* Zr6Rh5Pd (Immm): r2SCAN mean atomic volume 17.8 A^3/atom
* Bi2Se3 (R-3c): r2SCAN+rVV10 mean atomic volume 30.9 A^3/atom [measured: Bi2Se3 (R-3m): volume = 28.38 Å³/atom (diffraction)]
* Y4RuRh2 (I4/mmm): r2SCAN mean atomic volume 22.5 A^3/atom
* Cu2CoO4 (Fd-3m): r2SCAN+U mean atomic volume 10.0 A^3/atom
* Zn3V2Si4O14 (C2/c): r2SCAN+U mean atomic volume 11.2 A^3/atom
* RhIrGa2 (P4/mmm): r2SCAN mean atomic volume 13.7 A^3/atom
* ordered Ge0.3125Si0.6875 (Cm): r2SCAN mean atomic volume 20.9 A^3/atom
* Ru5CuSi4 (P4/mmm): r2SCAN mean atomic volume 12.4 A^3/atom
* Rb2NaNp3S8 (Pc): r2SCAN+rVV10 mean atomic volume 30.9 A^3/atom
* AcInTeO6 (P-31c): r2SCAN mean atomic volume 15.1 A^3/atom
* TlAcS2 (R-3m): r2SCAN+rVV10 mean atomic volume 30.8 A^3/atom
* RaEuTa2O7 (Immm): r2SCAN mean atomic volume 14.8 A^3/atom